{"compound": "9R-barium ruthenate", "space_group": "R3̄m", "method": "r2SCAN meta-GGA", "remark": "the magnetic order is undecided", "largest atomic magnetic moment [μ_B]": 0.87, "μ_0M [T]": 0.11, "spin polarization ratio at the Fermi energy (absolute value) [%]": 93, "expt.": "BaRuO3 (3C cubic perovskite, Pm-3m): saturation moment per atom = 0.16 μB"}
{"compound": "OsHfSi", "space_group": "Ima2", "method": "r2SCAN meta-GGA", "modulus of elasticity in shear [GPa]": 132, "elastic modulus [GPa]": 334}
{"compound": "ZrMg₂N₂", "space_group": "P3̄m1", "method": "r2SCAN+rVV10", "density [g/cm³]": 4.11, "decomposition energy (negative if stable) [meV atom⁻¹]": 96, "crystal binding energy relative to isolated atoms [eV atom⁻¹]": 5.08, "DOS at E_F [per eV per atom]": 0.24}
{"compound": "In₇Pt₂Zr", "space_group": "I4/mmm", "method": "r2SCAN meta-GGA", "volume per atom [Å3/atom]": 22.0}
{"compound": "SnHgCu₂Se₂S₂", "space_group": "C2", "system": "compare: mixture", "method": "RPBE against the same mixture relaxed again", "RPBE reaction energy for formation from the competing phases [meV atom⁻¹]": 9}
{"compound": "MoGa₂O₆", "space_group": "Pbcn", "method": "r2SCAN+rVV10", "self-trapping energy of the hole polaron [eV]": 0.74, "self-trapped hole level depth [eV]": 1.71}
{"compound": "Na6In5SnSb6", "space_group": "P31m", "method": "r2SCAN meta-GGA", "density [g/cm³]": 4.49, "decomposition energy (negative if stable) [meV atom⁻¹]": 90, "crystal binding energy relative to isolated atoms [eV atom⁻¹]": 2.38, "DOS at E_F [per eV per atom]": 0.26}
{"compound": "TiCuKTe₃", "space_group": "Cmcm", "method": "r2SCAN+rVV10", "average surface energy γ_avg of the Wulff particle [J/m^2]": 0.411, "area fraction of the dominant facet family in the Wulff shape [%]": 32, "Wulff shape flatness": 1.11, "elongation of the Wulff shape": 1.12, "particle sphericity from the Wulff construction": 0.93, "formation energy E_f of 5 nm NPs [eV atom⁻¹]": -0.700}
{"compound": "NaCl-type calcium telluride(100) surface", "method": "band alignment (HSE06, as a correction to r2SCAN+rVV10)", "HSE06 driving force for photocatalytic H₂ evolution at pH 7 [eV]": 1.21, "band-edge overpotential for oxygen evolution χ(O₂) at pH 7 (HSE06) [eV]": -0.31, "lower of the HER and OER driving forces at pH 7 for the most stable facet (HSE06) [eV]": -0.31}
{"compound": "GeSi2S6", "space_group": "C2/c", "method": "r2SCAN+rVV10", "ΔE_f [eV atom⁻¹]": -0.58}
{"compound": "La₅N₄(010) surface", "space_group": "Immm", "method": "r2SCAN meta-GGA", "electron work function [eV]": 2.04}
{"compound": "Hg8Cd3IrTe8S4", "space_group": "Cm", "method": "r2SCAN+rVV10", "K_0 [GPa]": 36}
{"compound": "Gd2Tl", "space_group": "P63/mmc", "method": "r2SCAN meta-GGA", "modulus of elasticity in shear [GPa]": 27, "elastic modulus [GPa]": 69}
{"compound": "TiZr₄SiSb₂", "space_group": "I4/mcm", "method": "r2SCAN meta-GGA", "volume per atom [Å3/atom]": 20.2}
{"compound": "Sn₃Ti₅(010) surface", "space_group": "Pnma", "method": "r2SCAN+rVV10", "surface energy σ [J/m^2]": 1.78}
{"compound": "AlBa₃As₃", "space_group": "Cmce", "method": "the study of doping limits (r2SCAN+rVV10, against HSE06's band edges)", "n-type doping limit (E_CBM − E_F) [eV]": -0.23, "E_F − E_V at the p-type doping limit [eV]": -0.14}
{"compound": "Nb₂Ba₃S₇", "space_group": "I4/mmm", "method": "r2SCAN+rVV10", "elongation of the Wulff shape": 1, "Wulff shape flatness": 1.237, "area fraction of the dominant facet family in the Wulff shape [%]": 37, "average surface energy γ_avg of the Wulff particle [J/m^2]": 0.61, "formation energy E_f of 5 nm NPs [eV atom⁻¹]": -1.742, "particle sphericity from the Wulff construction": 0.89}
{"compound": "calcium ferrite-type MgAl2O4", "space_group": "Pnma", "system": "(001) surface", "method": "r2SCAN meta-GGA", "surface energy σ [J/m^2]": 1.18, "expt.": "MgAl2O4 (spinel, Fd-3m): mean surface energy = 1.8 J/m² (surface enthalpy, average over faces, derived indirectly, oxide melt solution calorimetry)"}
{"compound": "trirutile VTa₂O₆", "method": "r2SCAN+U+rVV10", "density [g/cm³]": 8.15, "decomposition energy (negative if stable) [meV atom⁻¹]": -59}
{"compound": "Al₃YN₄", "space_group": "Cm", "method": "r2SCAN+rVV10", "K_0 [GPa]": 170}
{"compound": "TcBi₂₃Te₂₄Se₂₄", "space_group": "Cm", "method": "r2SCAN meta-GGA", "remark": "the magnetic order is undecided", "largest atomic magnetic moment [μ_B]": 2.63, "μ_0M [T]": 0.02, "FM stabilisation energy against the most favourable competing order [meV per magnetic atom]": 0.0}
{"compound": "betaII-lithium manganese orthosilicate", "method": "r2SCAN meta-GGA", "ΔE_f [eV atom⁻¹]": -2.55}
{"compound": "Pt₅GdSb", "space_group": "R3̄", "method": "r2SCAN meta-GGA", "remark": "the magnetic order is undecided", "magnetic moment per atom [μB per atom]": 0.99}
{"compound": "Be₂ZnBaO₄", "space_group": "P6̄2c", "method": "DFT (PBEsol)", "density [g/cm³]": 4.95, "decomposition energy (negative if stable) [meV atom⁻¹]": 32}
{"compound": "Al₂Ga₂Ce(112) surface", "space_group": "I4/mmm", "method": "r2SCAN meta-GGA", "electron work function [eV]": 3.96}
{"compound": "Ca4N2S", "space_group": "Pnma", "system": "(010) surface, atoms: as cut", "method": "HSE06, as a correction to r2SCAN+rVV10", "ionisation energy calculated with HSE06 [eV]": 4.34, "HSE06 electron affinity [eV]": 1.33}
{"compound": "W₂FeLi₂O₈", "space_group": "P1̄", "method": "r2SCAN+rVV10", "ΔE_f [eV atom⁻¹]": -2.29}
{"compound": "CrGdTeO₆(112̄4) surface", "space_group": "P3̄1c", "method": "r2SCAN+U", "surface energy σ [J/m^2]": 1.35}
{"compound": "CrVC₂", "space_group": "P4/mmm", "method": "DFT (PBEsol)", "volume per atom [Å3/atom]": 8.5}
{"compound": "MnIr7", "space_group": "Fm-3m", "method": "r2SCAN+rVV10", "volume per atom [Å3/atom]": 14.0}
{"compound": "SnGa₂CdO₆(101̄4) surface", "space_group": "R3", "method": "r2SCAN meta-GGA", "surface energy σ [J/m^2]": 1.11}
{"compound": "Mg4ZnAl3Cr4S16", "space_group": "P2/m", "system": "(001) surface", "method": "r2SCAN meta-GGA", "surface energy σ [J/m^2]": 0.59}